Task: estimate the BEEF-vdW result for HfTi2Pt4Sb4 (I-42m) (remark: doubtful).
Answer: hole mass (harmonic mean over directions) 0.737 m_e

Q: What does GGA-PBEsol give for Cs₄PbSb₄Sn (I222)?
A: The bulk modulus is 14 GPa.

Task: estimate the rVV10 result for Cl₂HLa (P6₃/mmc) (remark: without LO-TO splitting).
Answer: top optical phonon 1076 cm⁻¹

Task: estimate the BEEF-vdW result for Pt₂SSe₂Te (P3m1).
Answer: theoretical smallest direct gap 0.741 eV

Q: What does HISS give for BCo (Pnma) (+1.6% (001) biaxial strain)?
A: The volume is 7 Å³ per atom.
Measurements on unstrained BCo (Pnma) find a volume of 7.86 Å³/atom (diffraction).

Q: What does HSE give for CaN₂Ta (R3̄m) (remark: doubtful: it includes the strain energy of another functional's geometry)?
A: The energy of formation is -1.3 eV per atom.
In the lab, it shows a formation enthalpy of -643.7 kJ/mol, or -1.668 eV/atom (powder, high-temperature oxide melt drop solution calorimetry).

Task: estimate the rev-vdW-DF2 result for Cl₄In₂Se (I4/mmm).
Answer: volume 31 Å³ per atom

Task: estimate the MN15-L result for HgZnSe2 (Pmc21).
Answer: mean electron mass 0.07 electron masses

Task: estimate the GGA-PBEsol result for AlAs₂In₃Sb₂ (P3m1) (under an applied pressure of 2 GPa) (remark: without LO-TO splitting).
Answer: top optical phonon 338 cm⁻¹

Task: estimate the GGA-PBEsol result for Hf₃P₄Ti (P3m1) (under an applied pressure of 2.5 GPa).
Answer: density of states within about 0.2 eV of the Fermi level 0.266 states/eV per atom

Q: What does optB86b-vdW give for O₄PtTe (I4̄) (remark: doubtful: the gap is so narrow that the bands may be inverted)?
A: The hole mass (harmonic mean over directions) is 3.076 m_e.

Task: estimate the LAK result for tetragonal zircon BiO₄V (remark: doubtful: it includes the strain energy of another functional's geometry).
Answer: energy of formation -2.2 eV per atom

Q: What does DFT-LDA give for Au₄SbSn (P4mm)?
A: The density of states within about 0.2 eV of the Fermi level is 0.341 states/eV per atom.

Task: estimate the AM05+SOC result for MoVW₂ (Fm3̄m).
Answer: density of states within about 0.2 eV of the Fermi level 0.441 states/eV per atom

Q: What does r²SCAN give for F₃SSc₃Se₂ (R32)?
A: The density is 4.611 g/cm³, the mean distance to the nearest neighbour is 2.374 Å, the lattice constant a is 6.486 Å, the lattice constant c is 11.33 Å and the mean distance from the Sc site to its 3 nearest neighbours is 2.162 Å.

Q: What does GGA-PBEsol give for Au₄Bi₄SiSn (Pm)?
A: The density of states within about 0.4 eV of the Fermi level is 0.453 states/eV per atom, the shear modulus (Hill average) is 11.82 GPa, the Young's modulus (Hill average) is 33.44 GPa, the highest zone-centre vibration of the computed cell is 314.1 cm⁻¹, the energy of mixing from Au2SnBi2 and Au2SiBi2 in the P21/m structure is 12.67 meV/atom and the Poisson's ratio (Hill average) is 0.414.